Simulation summary

Calculations on monoclinic Mg12Pt60O (magnesium platinum oxide) (space group C2, monoclinic) (without spin polarization) with r²SCAN yield an E_f of -0.41 eV/atom.
Calculations on hexagonal Ti2CuN (titanium copper nitride) (space group P6_3/mmc, hexagonal) with r²SCAN yield an E_f of -0.99 eV/atom.
Calculations on monoclinic Li4Ni3O16P4Sn (space group Pm, monoclinic) with r2SCAN+U yield an E_f of -2.22 eV/atom.
Calculations on monoclinic BaV3O8 (barium vanadium oxide) (space group P2_1/m, monoclinic) with r²SCAN yield an E_f of -2.81 eV/atom.
With r2SCAN+U, we obtain for cubic Y3VO6 (yttrium vanadium oxide) (space group Ia-3, cubic) an E_f of -3.53 eV/atom.
Calculations on KTaO3 (space group Pnma) with r²SCAN yield an E_f of -2.65 eV/atom. In the lab, KTaO3 (perovskite, Pm-3m) shows a formation enthalpy of -1408 kJ/mol (powder, calorimetry).
With r²SCAN, we obtain for La3AlSn3 (space group Cmcm) an E_f of -0.73 eV/atom.
With r2SCAN+rVV10, we obtain for cubic ordered Sr0.25Ca0.75O (space group Pm-3m, cubic) an E_f of -3.18 eV/atom.
Calculations on orthorhombic Au2GeO3 (space group P2_12_12_1, orthorhombic) with r²SCAN yield an E_f of -0.70 eV/atom.
With r²SCAN, we obtain for PaSc3Ru3 (space group I4mm) an E_f of -0.50 eV/atom.
Calculations on tetragonal TaReC (tantalum rhenium carbide) (space group P4/nmm, tetragonal) with r²SCAN yield an E_f of -0.50 eV/atom.
Calculations on orthorhombic PtCdSi (platinum cadmium silicide) (space group Pnma, orthorhombic) with r²SCAN yield an E_f of -0.41 eV/atom.
With r²SCAN, we obtain for tetragonal Ba-In-Bi compound Ba5In4Bi5 (space group P4nc, tetragonal) an E_f of -0.84 eV/atom.
With HSE06+D3, we obtain for tetragonal AgAsIn2Se2 (space group I-4m2, tetragonal) an E_f of -0.41 eV/atom.
Calculations on gamma-FeNaO2 with r2SCAN+U yield an E_f of -1.79 eV/atom. Measurements on Na2Fe2O4 (phase not stated) find a formation enthalpy of -1330.5 kJ/mol (298 K).
With r²SCAN, we obtain for tetragonal B2Ru5SiZr2 (space group P4/mbm, tetragonal) an E_f of -0.77 eV/atom.